According to DFT-PBE, Ti₂AgCu in #99 ((001) plane strained biaxially by +1.5%) has a lattice constant a of 3.243 Å, a lattice constant c of 6.087 Å, a density of 6.929 g/cm³, a mean distance to the nearest neighbour of 2.715 Å, a shortest distance from Ti to its first shell of neighbours of 2.662 Å and a longest distance from Ti to its first shell of neighbours of 3.243 Å.

According to DFT (r2SCAN), KAlRu₂O₆ in #44 ((001) plane strained biaxially by +1%) has a lattice constant a of 5.859 Å, a lattice constant b of 7.279 Å, a lattice constant c of 5.121 Å, a density of 5.539 g/cm³, a mean distance to the nearest neighbour of 1.916 Å and a shortest distance from K to its first shell of neighbours of 2.301 Å.

At the PBE+D3(BJ) level, NbWSSe₃ in #156 ((0001) plane strained biaxially by -0.5%) shows a lattice constant a of 3.294 Å, a lattice constant c of 12.53 Å, a density of 7.698 g/cm³, a mean distance to the nearest neighbour of 2.519 Å, a shortest distance from Se to its first shell of neighbours of 2.548 Å and a longest distance from Se to its first shell of neighbours of 2.572 Å.

According to DFT-PBE, Y₂Al₂GeSi in #12 ((100) plane strained biaxially by +1.5%) has a lattice constant a of 15.56 Å, a lattice constant b of 4.096 Å, a lattice constant c of 10.55 Å, a density of 4.465 g/cm³, a mean distance to the nearest neighbour of 2.801 Å and a shortest distance from Si to its first shell of neighbours of 2.694 Å.

According to DFT-PBEsol, TiTaCo8Cu2 in R3m (-1% uniaxial strain along [0001]) has a lattice constant a of 4.613 Å, a lattice constant c of 22.32 Å, a density of 10.02 g/cm³, a mean distance to the nearest neighbour of 2.413 Å, a shortest distance from Cu to its first shell of neighbours of 2.659 Å and a longest distance from Cu to its first shell of neighbours of 2.828 Å.

According to DFT-PBEsol, Hf₄ZrW₃C₈ in #8 ((001) plane strained biaxially by +1.2%) has a lattice constant a of 21.08 Å, a lattice constant b of 3.223 Å, a lattice constant c of 5.502 Å, a density of 12.97 g/cm³, a mean distance to the nearest neighbour of 2.221 Å and a shortest distance from W to its first shell of neighbours of 2.142 Å.

At the DFT-PBE level, rock-salt HfN in Fm-3m shows a lattice constant a of 4.534 Å, a density of 13.71 g/cm³ and a mean distance to the nearest neighbour of 2.267 Å. As measured, it has a = 4.525 Å and a density of 13.84 g/cm³ (fcc, theoretical density).

According to DFT-PBEsol, SnGe₂O₆ in #15 ((001) plane strained biaxially by +0.5%) has a lattice constant a of 10.10 Å, a lattice constant b of 9.083 Å, a lattice constant c of 5.609 Å, a density of 4.934 g/cm³, a mean distance to the nearest neighbour of 1.781 Å and a shortest distance from Sn to its first shell of neighbours of 1.993 Å.

At the PBE+U level, GdAgZrO4 in Pbcm shows a lattice constant a of 13.39 Å, a lattice constant b of 5.760 Å and a lattice constant c of 5.642 Å.

At the DFT-PBEsol level, HfTiO₄ (hafnium titanate) in #12 (uniaxial [010] strain of -1.5%) shows a lattice constant a of 10.90 Å, a lattice constant b of 3.859 Å, a lattice constant c of 7.703 Å, a density of 6.361 g/cm³, a mean distance to the nearest neighbour of 1.947 Å and a shortest distance from Ti to its first shell of neighbours of 1.887 Å. Measurements on unstrained HfTiO4 (Pbcn) find a density of 7.21 g/cm³.

At the rev-vdW-DF2 level, FeNbSe₄ in #10 (at 1 GPa) shows a lattice constant a of 5.704 Å, a lattice constant b of 3.418 Å, a lattice constant c of 6.094 Å, a density of 6.495 g/cm³, a mean distance to the nearest neighbour of 2.454 Å and a shortest distance from Fe to its first shell of neighbours of 2.421 Å.

At the DFT-PBE level, CoCuAl in #6 (at 2.5 GPa) shows a lattice constant a of 4.732 Å, a lattice constant b of 4.877 Å, a lattice constant c of 6.387 Å, a density of 6.806 g/cm³, a mean distance to the nearest neighbour of 2.387 Å and a shortest distance from Al to its first shell of neighbours of 2.335 Å.

At the DFT-PBE level, Zn4SnGeSi2N8 in P1 shows a lattice constant a of 5.232 Å, a lattice constant b of 5.498 Å, a lattice constant c of 6.476 Å, a density of 5.537 g/cm³, a mean distance to the nearest neighbour of 1.857 Å and a shortest distance from N to its first shell of neighbours of 1.744 Å.

According to DFT-PBEsol, TaNb2VO10 in Pm (at 4 GPa) has a lattice constant a of 3.886 Å, a lattice constant b of 3.746 Å, a lattice constant c of 12.58 Å, a density of 5.241 g/cm³, a mean distance to the nearest neighbour of 1.824 Å and a shortest distance from O to its first shell of neighbours of 1.605 Å.

At the DFT-PBE level, K₄Ni₆AuSi₂ in #166 shows a lattice constant a of 5.580 Å and a lattice constant c of 28.61 Å.

According to DFT-PBEsol, Pd₂CoNiO₄ in #10 (uniaxial [001] strain of -4.5%) has a lattice constant a of 4.956 Å, a lattice constant b of 2.868 Å, a lattice constant c of 5.849 Å, a density of 8.055 g/cm³, a mean distance to the nearest neighbour of 1.898 Å and a shortest distance from Pd to its first shell of neighbours of 1.938 Å.

At the DFT-PBEsol level, W2MoSi6 in C222 (-1.5% uniaxial strain along [001]) shows a lattice constant a of 4.599 Å, a lattice constant b of 7.975 Å, a lattice constant c of 6.498 Å, a density of 8.810 g/cm³, a mean distance to the nearest neighbour of 2.532 Å and a shortest distance from Si to its first shell of neighbours of 2.525 Å.

At the rev-vdW-DF2 level, MoReSe₄ in #187 shows a lattice constant a of 3.299 Å, a lattice constant c of 12.87 Å, a density of 8.186 g/cm³ and a mean distance to the nearest neighbour of 2.537 Å.

According to DFT-PBEsol, Pt₅PdGe₂Si in #38 (at 3 GPa) has a lattice constant a of 3.535 Å, a lattice constant b of 11.36 Å, a lattice constant c of 6.559 Å, a density of 15.83 g/cm³ and a mean distance to the nearest neighbour of 2.479 Å.

At the DFT-PBEsol level, ZrOSe in #129 shows a lattice constant a of 3.649 Å, a lattice constant c of 6.590 Å, a density of 7.046 g/cm³ and a mean distance to the nearest neighbour of 2.417 Å.

At the DFT-PBE level, HfZrTiO6 in P3m1 shows a lattice constant a of 3.566 Å, a lattice constant c of 8.590 Å, a density of 7.261 g/cm³ and a mean distance to the nearest neighbour of 2.126 Å.

At the DFT-PBEsol level, Ta2WCo9 in R3m (+1.5% uniaxial strain along [11-20]) shows a lattice constant a of 5.069 Å, a lattice constant c of 18.36 Å, a density of 12.99 g/cm³, a mean distance to the nearest neighbour of 2.450 Å, a shortest distance from W to its first shell of neighbours of 2.498 Å and a longest distance from W to its first shell of neighbours of 2.575 Å.

According to DFT-PBE, RbSrLaTeO₆ in #216 has a lattice constant a of 8.623 Å, a density of 5.549 g/cm³, a mean distance to the nearest neighbour of 2.217 Å, a shortest distance from Sr to its first shell of neighbours of 3.055 Å and a longest distance from Sr to its first shell of neighbours of 3.055 Å.

At the DFT-PBE level, NaCl-type terbium nitride shows a lattice constant a of 4.909 Å, a density of 9.712 g/cm³ and a mean distance to the nearest neighbour of 2.454 Å. Experiment gives TbN (Fm-3m) a = 4.933 Å (diffraction) and a density of 9.57 g/cm³ (cubic, theoretical density).

At the DFT-PBE level, NaNbOH₃ in #2 (at 3 GPa) shows a lattice constant a of 4.857 Å, a lattice constant b of 4.954 Å, a lattice constant c of 5.508 Å, a density of 3.444 g/cm³, a mean distance to the nearest neighbour of 1.934 Å and a shortest distance from Na to its first shell of neighbours of 2.085 Å.

According to DFT-PBEsol, Ru₃CoAl₆ in #156 has a lattice constant a of 4.126 Å, a lattice constant c of 10.03 Å, a density of 5.885 g/cm³ and a mean distance to the nearest neighbour of 2.471 Å.

At the DFT-PBEsol level, Co₃NiGeSi₃ in #146 ((0001) plane strained biaxially by -2%) shows a lattice constant a of 6.147 Å, a lattice constant c of 7.891 Å, a density of 7.569 g/cm³, a mean distance to the nearest neighbour of 2.294 Å, a shortest distance from Co to its first shell of neighbours of 2.275 Å and a longest distance from Co to its first shell of neighbours of 2.781 Å.

According to DFT (r2SCAN), KAlSTe in Pmm2 has a lattice constant a of 3.895 Å, a lattice constant b of 4.246 Å, a lattice constant c of 7.778 Å, a density of 2.914 g/cm³ and a mean distance to the nearest neighbour of 2.585 Å.

According to DFT-PBEsol, paraelectric lithium tantalate has a lattice constant a of 5.184 Å, a lattice constant c of 13.67 Å, a density of 7.389 g/cm³, a mean distance to the nearest neighbour of 1.968 Å, a shortest distance from Li to its first shell of neighbours of 1.965 Å and a longest distance from Li to its first shell of neighbours of 1.965 Å. When LiTaO3 (R-3c) is measured, a = 5.22, c = 13.763 Å (trigonal). When LiTaO3 (R3c) is measured, the density is 7450 kg/m³ (single crystal, trigonal 3m).

According to PBE+U, ErEu₄Rh₆Al₁₈ in #216 has a lattice constant a of 13.22 Å.

According to DFT-PBE, hexagonal lithium iodate ((0001) plane strained biaxially by -2%) has a lattice constant a of 5.412 Å, a lattice constant c of 5.302 Å, a density of 4.490 g/cm³, a mean distance to the nearest neighbour of 1.885 Å, a shortest distance from I to its first shell of neighbours of 1.836 Å and a longest distance from I to its first shell of neighbours of 1.836 Å. As measured, unstrained LiIO3 (α, P63) has a = 5.481, c = 5.171 Å (single crystal) and a density of 4.488 g/cm³ (single crystal).

According to rev-vdW-DF2, tolbachite (copper(II) chloride) in #12 has a lattice constant a of 6.839 Å, a lattice constant b of 3.316 Å, a lattice constant c of 6.531 Å, a density of 3.472 g/cm³, a mean distance to the nearest neighbour of 2.286 Å and a β of the conventional cell of 119.8 °. As measured, CuCl2 (C2/m) has a = 6.904, b = 3.3, c = 6.824 Å (298 K, powder X-ray diffraction, on the paper's own axes) and a density of 3.39 g/cm³ (293 to 298 K).